First-principles data

In the lab, Li2SO4·H2O (P21) shows a refractive index of 1.4485 (single crystal, at 1530 nm, least principal value, 298 K) and a size of the birefringence of 0.024 (single crystal, at 1064 nm).
Task: estimate the B3LYP result for monoclinic Li2SO4·H2O (P21) (remark: of the electrons alone, at long wavelengths).
Answer: real part of the refractive index 1.46 and birefringence 0.0263

In the lab, SrS (Fm-3m) shows a refractive index of 2.107 (at 589 nm, tabulated sodium D-line value).
Task: estimate the DFT (r2SCAN) result for rock-salt strontium sulfide (remark: of the electrons alone, at long wavelengths).
Answer: real part of the refractive index 2.07 and birefringence 0.000

As measured, KCl (Fm-3m) has a refractive index of 1.49 (at 1064 nm).
Task: estimate the r²SCAN+rVV10 with independent particles and HSE06's gap, at long wavelengths result for potassium chloride (KCl) (based on the r²SCAN-rVV10 crystal structure).
Answer: real part of the refractive index 1.54 and birefringence 0.000

In the lab, DyFeO3 (Pnma) shows a size of the birefringence of 0.034 (orthorhombic perovskite, at 633 nm).
Q: What does revPBE+D3 give for DyFeO3 orthoferrite (remark: of the electrons alone, at long wavelengths)?
A: The real part of the refractive index is 3.34 and the birefringence is 0.206.

In experiments on ZnWO4 (P2/c), the refractive index is 2.2.
Q: What does HSE06+D3 give for monoclinic zinc tungstate (ZnWO4) (P2/c) (remark: of the electrons alone, at long wavelengths)?
A: The real part of the refractive index is 2.12 and the birefringence is 0.133.

Task: estimate the DFT (r2SCAN) result for BaGa2Si2O8 (C2/c) (on the r2SCAN+rVV10 structure) (remark: of the electrons alone, at long wavelengths).
Answer: real part of the refractive index 1.65 and birefringence 0.0180

Experiment gives CsI (Pm-3m) a refractive index of 1.788 (at 589 nm, 298 K).
Task: estimate the hybrid DFT (HSE06) result for CsCl-type cesium iodide (Pm-3m) (based on the r²SCAN-rVV10 crystal structure) (remark: on the structure from r²SCAN+rVV10, of the electrons alone, at long wavelengths).
Answer: real part of the refractive index 1.79 and birefringence 0.000

Task: estimate the r²SCAN with independent particles and r²SCAN's gap, at long wavelengths result for rock-salt CaS (Fm-3m) (on the r2SCAN structure).
Answer: real part of the refractive index 2.20 and birefringence 0.000

When TlBr (Pm-3m) is measured, the refractive index is 2.418 (cubic, at 589 nm).
Task: estimate the HSE06+D3 result for CsCl-type thallium bromide (remark: of the electrons alone, at long wavelengths).
Answer: real part of the refractive index 2.37 and birefringence 0.000

Experimentally, CaMg(CO3)2 (R-3) has a refractive index of 1.64 (dolomite, orientation-averaged, visible, relative to air) and a size of the birefringence of 0.179 (dolomite, single crystal, at 589 nm, maximum birefringence).
Q: What does DFT (r2SCAN) give for dolomite calcium magnesium carbonate (R-3) (remark: of the electrons alone, at long wavelengths)?
A: The real part of the refractive index is 1.63 and the birefringence is 0.172.

When Ca2O7Si2Zn (P-421m) is measured, the refractive index is 1.6624 (hardystonite, at 589 nm, along c).
Q: What does hybrid DFT (HSE06) give for melilite-type Ca2O7Si2Zn (remark: of the electrons alone, at long wavelengths)?
A: The real part of the refractive index is 1.66 and the birefringence is 0.00824.

In experiments on CoCl2 (R-3m), the refractive index is 1.51 (at 630 nm).
Task: estimate the hybrid DFT (HSE06) result for CdCl2-type CoCl2 (R-3m) (remark: of the electrons alone, at long wavelengths).
Answer: real part of the refractive index 1.72 and birefringence 0.271

Measurements on YAlO3 (Pnma) find a refractive index of 1.95 and a size of the birefringence of 0.017 (single crystal, at 589 nm).
Task: estimate the DFT (r2SCAN) result for YAP (yttrium orthoaluminate) (based on the r²SCAN-rVV10 crystal structure) (remark: of the electrons alone, at long wavelengths).
Answer: real part of the refractive index 1.96 and birefringence 0.0316

In the lab, CaNb2O6 (Pbcn) shows a refractive index of 2.19 (fersmite, at 589 nm, greatest principal value, natural mineral, about 6 wt% rare-earth oxides and 2 wt% TiO2).
Q: What does DFT (PBEsol) give for orthorhombic calcium metaniobate (CaNb2O6) (Pbcn) (r2SCAN-optimized structure) (remark: on the structure from r²SCAN, of the electrons alone, at long wavelengths)?
A: The real part of the refractive index is 2.18 and the birefringence is 0.135.

In experiments on SrO (Fm-3m), the refractive index is 1.871 (at 589 nm).
Task: estimate the r²SCAN with independent particles and G0W0's gap, at 589 nm result for B1 strontium oxide (r2SCAN-optimized structure).
Answer: real part of the refractive index 1.80 and birefringence 0.000

In experiments on MnWO4 (P2/c), the refractive index is 2.22 (huebnerite, at 589 nm) and the size of the birefringence is 0.13 (hübnerite, single crystal, at 589 nm).
Q: What does hybrid DFT (HSE06) give for wolframite-type manganese tungstate (based on the r²SCAN-rVV10 crystal structure) (remark: on the structure from r²SCAN+rVV10, of the electrons alone, at long wavelengths)?
A: The real part of the refractive index is 2.24 and the birefringence is 0.158.